fluorite CaF2, +2% uniaxial strain along [110] by SevenNet-l3i5 (machine-learned potential) → mean atomic volume 14.1 Å³/atom; vs expt.: unstrained CaF2 (Fm-3m): volume 13.50 Å³/atom (100 K, diffraction)
AlB3N4 in P-43m, cubic, +1.5% uniaxial strain along [111] by HSE06+BSE → index of refraction n at a wavelength of 589 nm accounting for electron-hole attraction 2.151
Be3CdZn3S7 in R3m by PBEsol → direction-averaged n(0) 2.420
Cu2HgSiS4 in I-42m, tetragonal by r2SCAN → bulk modulus B 81 GPa
TiSTe in C2/m, monoclinic by LDA → theoretical bandgap 0.00 eV
NiPd2Zn in Fm-3m, cubic by optB88-vdW (remark: without LO-TO splitting) → highest optical phonon frequency at Γ 200 cm^-1
ordered Sn0.25Ge0.75 in R-3m, rhombohedral by MS0 → electronic density of states near the Fermi level (within about 0.2 eV) 0.032 states/eV per atom
La2PtNiZn4 in Amm2, orthorhombic by SevenNet-l3i5 (machine-learned potential) → lowest ω_opt(Γ) (< 0 if imaginary) 52.10 cm^-1
Sc4As3S in Cmmm, orthorhombic, +2% biaxial strain in the (001) plane by HSE06 → electronic density of states near the Fermi level (within about 0.2 eV) 0.212 states/eV per atom, energy relative to the unstrained structure 9.527 meV atom⁻¹, mean in-plane stress σ∥ (positive = tensile) 3.748 GPa
L12 CrPd3 in Pm-3m, cubic, -1.5% uniaxial strain along [001] by PBEsol → net spin moment 0.00 Bohr magnetons per atom
NbV3Au4Al4 in C2/m, monoclinic by PBEsol (remark: not the ground state) → ΔEf -0.25 eV/atom
CdZnS2 in P-4m2 by evGW@r2SCAN → theoretical bandgap 2.99 eV